Calculated properties

LaBN2 (R-3c) / HSE06 / calculated band gap 3.09 eV
pyrite-type MgO2 / HSE06 / calculated band gap 6.33 eV; vs lab value: MgO2 (Pa-3): optical gap = 4.41 eV (nanostructure, UV-Vis absorption)
Na6ScTa3Si6O24 (P1) / r²SCAN+rVV10 / calculated band gap 4.37 eV
La16Pd31B32C16Bi (I-42m) / r2SCAN / calculated band gap 0.00 eV